Calculated properties

As measured, Mo3Ga (Pm-3n) has a formation enthalpy of -66.4 kJ/mol (powder, high-temperature direct synthesis calorimetry). We ran r2SCAN meta-GGA on A15 Mo3Ga [Pm-3n] and found that its ΔEf is -0.19 eV/atom.